Calculated properties

AsC2Nb3 (P6_3/mmc) / PET-OMat-S (machine-learned potential) / B0: 220 GPa
CdKRbTe2 (I-4m2) / r2SCAN / harmonic average of the effective mass of holes over crystal directions: 0.704 m0
Hf2S2Se4Sn (P3m1), (0001) biaxial strain, ε∥ = +3%, ε⊥ = 0 / rVV10 / lowest zone-centre optic mode frequency (negative when imaginary): 14.98 1/cm
CuO4VZn (Cmcm) / r²SCAN+D3(BJ) / largest normal-mode wavenumber at the simulation cell's Brillouin-zone center: 835.7 1/cm
alpha-O2Pb (Pbcn), applied [001]–[100] shear of +3.6% / PBEsol (remark: without LO-TO splitting) / highest Γ-point phonon frequency: 599 1/cm; vs experiment: unstrained O2Pb (P42/mnm): highest zone-centre phonon 653 cm⁻¹ (Raman)
BeMg6Se3Te4 (R3m) / HSE06 / V/N: 29 Å3/atom
PtS4Se2V2 (P3m1) / rVV10 / V/N: 20 Å3/atom
Mg4Se3Te (Pm-3m) / r2SCAN (remark: without LO-TO splitting) / highest Γ-point phonon frequency: 272 1/cm
AuCu4La (F-43m) / r2SCAN / e-ph coupling constant: 0.306 / electronic mean free path at T = 300 K: 7.599 nm
GePtTe (P2_13) / GAM / formation enthalpy: -0.2 eV per atom
BrCl3Cs2Sn (I4mm) / SevenNet-0 (machine-learned potential) / formation enthalpy: -1.7 eV per atom
BeGeMgTe4 (I-4) / PET-MAD-S 1.6 (machine-learned potential) / B0: 32 GPa